PET-OMat-S (machine-learned potential) predicts that WSiC2 (P3m1) (remark: without LO-TO splitting) has a maximum zone-center phonon frequency (no LO-TO splitting) of 833 cm⁻¹.

PET-OMAD-S (machine-learned potential) gives hexagonal TiSiC₂ (P6₃mc, no. 186) a GH of 78.54 GPa, a Young's modulus E in the Hill approximation of 205.6 GPa, a C11 of 318.6 GPa, a C12 of 114.0 GPa, a C13 of 103.2 GPa and a C33 of 336.8 GPa.

Tersoff (force field) gives 4H-Ge (-3% equibiaxial strain in (0001)) (remark: without LO-TO splitting) a maximum zone-center phonon frequency (no LO-TO splitting) of 356 cm⁻¹. Experimentally, unstrained Ge (Fd-3m) has a highest zone-centre phonon of 301 cm⁻¹ (Raman spectroscopy).

r2SCAN gives monoclinic LiTiV₂O₆ (Cm, no. 8) a largest on-site spin moment of 1.530 μ_B.

PET-OMat-S (machine-learned potential) predicts that Ta7NbC8 (C2/m) (-1% biaxial strain in the (001) plane) has an E(ε) − E(0) of 3.923 meV per atom and an average in-plane stress (σxx + σyy)/2 (tensile > 0) of -5.643 GPa.

PBE+D3(BJ) predicts that trigonal Al₄Te₂SeS (P3m1, no. 156) has a bulk elastic modulus of 29 GPa.

PBEsol predicts that trigonal GeTaCSn (P3m1, no. 156) (pressure: 2 GPa) has a mean density of states in a window of roughly ±0.4 eV centred on EF of 0.470 states/eV per atom.

LDA predicts that L10 NiFe (P4/mmm, no. 123) (+1% [100] uniaxial strain, lateral dimensions fixed) has a magnetic moment per atom of 1.63 μB/atom. Experimentally, unstrained Fe0.5Ni0.5 (alloy, Fm-3m) has a saturation moment per atom of 1.65 μB (magnetisation).

PBE predicts that hexagonal RhCu (P6̄m2, no. 187) (remark: doubtful) has a magnetic moment per atom of 0.00 μB/atom.

SevenNet-l3i5 (machine-learned potential) gives PbSnSSe (Pmm2) (+3% shear strain between [010] and [100]) (remark: without LO-TO splitting) a maximum zone-center phonon frequency (no LO-TO splitting) of 163 cm⁻¹.

PBE0@PBE gives cubic MgPbAl₄O₈ (F4̄3m, no. 216) (fixed MgCdAl₄O₈ cell) a calculated energy gap of 4.09 eV.

vdW-DF-C09 predicts that orthorhombic MnFe₂Pd₄Pt₅ (Pmm2, no. 25) has a mean density of states in a window of roughly ±0.4 eV centred on EF of 0.921 states/eV per atom, a near-EF spin polarization of -21.90 % and a largest on-site spin moment of 3.827 μ_B.

PBEsol predicts that orthorhombic LaFe₂AsN (Cmcm, no. 63) (+2% biaxial strain in (100), no Poisson relaxation) has a mean nearest-neighbour distance of 2.083 Å, a minimum first-shell distance around As of 2.459 Å and a longest As–X distance (X = first-shell neighbor) of 2.466 Å.

PBE gives cubic PdFe (Pm3̄m, no. 221) (remark: not the ground state) a magnetic moment per atom of 1.72 μB/atom. When Fe0.5Pd0.5 (alloy, Fm-3m) is measured, the saturation moment per atom is 1.586 μB.

PBE predicts that trigonal InGa₂BN₄ (P3m1, no. 156) has a mean atomic volume of 11.3 Å3/atom.

HSE06@PBE predicts that tetragonal CsLaMoO₅ (P4/nmm, no. 129) has a calculated energy gap of 4.92 eV.